First-principles data

In2Sc2YN5 [R-3m], biaxial ε∥ = -1.5%, (0001) plane by MACE-MPA-0 (machine-learned potential) -> volume 12.5 Å³/atom
Ti3VAl2C2 [P3m1] by r2SCAN -> volume 13.3 Å³/atom
TlPbCl2Br [Pmma] by LDA -> volume 33.0 Å³/atom
SnPbO3 [Amm2], -3.6% biaxial strain in the (001) plane by AM05 -> volume 13.6 Å³/atom [experiment: unstrained SnPbO3 (Fd-3m): volume = 15.39 Å³/atom (diffraction)]
Al2Ga3InN6 [Cm] by MACE-MPA-0 (machine-learned potential) -> volume 12.0 Å³/atom
Na2CO3 [C2/m], +3% biaxial strain in the (001) plane by r2SCAN -> volume 11.6 Å³/atom [experiment: unstrained Na2CO3 (C2/m): volume = 11.39 Å³/atom (110 K, diffraction)]
ZnPtOSe [R3m] by PET-OMat-S (machine-learned potential) -> volume 15.8 Å³/atom
HfTiCN [Pm], uniaxial [001] strain of +1.6% by r2SCAN -> volume 11.1 Å³/atom
Zn2HfSnO6 [R3], -2.4% biaxial strain in the (11-20) plane by PBEsol -> volume 11.1 Å³/atom
Sc2GaN3 [I4/mmm] by PBE -> volume 11.1 Å³/atom
TaSc3O7 [C222_1] by MACE-MPA-0 (machine-learned potential) -> volume 12.0 Å³/atom
ZnSn2CdO4 [Pmm2] by MACE-MPA-0 (machine-learned potential) (remark: doubtful: it relaxed to a cell whose proportions differ from the given one's by over 8%) -> volume 16.2 Å³/atom
Cd2SrAs2 [P-3m1] by r2SCAN -> volume 25.9 Å³/atom
Ga2ScN3 [Imm2] by PBEsol -> volume 12.3 Å³/atom
h-BN [P63/mmc], -3% biaxial strain in the (0001) plane by GFN1-xTB (tight binding) -> volume 8.7 Å³/atom [experiment: unstrained BN (P63/mmc): volume = 9.04 Å³/atom (diffraction)]
GeBi3SbS7 [P3m1] by LDA -> volume 23.1 Å³/atom
ZnGeN2 [R3m], -0.8% biaxial strain in the (0001) plane by PET-MAD-S 1.6 (machine-learned potential) -> volume 11.4 Å³/atom [experiment: unstrained ZnGeN2 (Pna21): volume = 11.40 Å³/atom (diffraction)]
AsSbSeTe2 [R3m] by r2SCAN+D3(BJ) -> volume 28.5 Å³/atom
GaInPSb [Pmm2], biaxial ε∥ = -1%, (001) plane by PBEsol -> volume 26.6 Å³/atom
B2NP [P3m1] by rev-vdW-DF2 -> volume 10.8 Å³/atom
InAl5P6 [P3m1] by RPBE -> volume 22.2 Å³/atom
CrMoNb3N5 [P3m1] by PBEsol -> volume 10.0 Å³/atom
CaAl2Si2-type Cd2BaAs2 [P-3m1] by PBEsol -> volume 26.9 Å³/atom
rutile tin dioxide [P4_2/mnm] by PBE -> volume 12.6 Å³/atom [experiment: volume = 11.92 Å³/atom (diffraction)]